First-principles data

According to r2SCAN, FePTa<sub>4</sub> (space group P4/mcc) (biaxially strained by +1.2% in the (001) plane) has a mean atomic volume of 15.8 Å³ per atom.
According to B3LYP, Mg<sub>2</sub>O<sub>8</sub>Si<sub>2</sub>Sn (space group C2/m) (in the unit cell of Mg<sub>2</sub>SnGe<sub>2</sub>O<sub>8</sub>) has a computed band-gap energy of 5.20 eV.
According to PBE+U, Ba2LaCr3O8 (space group P4/mmm) has a unit-cell edge length a of 4.013 Å and a c-axis length of 11.93 Å.
When unstrained Cr2Se3 (R-3) is measured, the ordered moment is 2.6 μB (for Cr, 6.5 K, quoted from the magnetic structure study of Adachi et al.). At the optB86b-vdW level, rhombohedral Cr<sub>2</sub>Se<sub>3</sub> (under biaxial strain of -3% in the (0001) plane, other dimensions fixed) shows a density of states within about 0.2 eV of the Fermi energy of 0.388 states/eV per atom, a spin polarization near the Fermi level of 37.32 % and a maximum site-projected spin moment of 2.875 Bohr magnetons.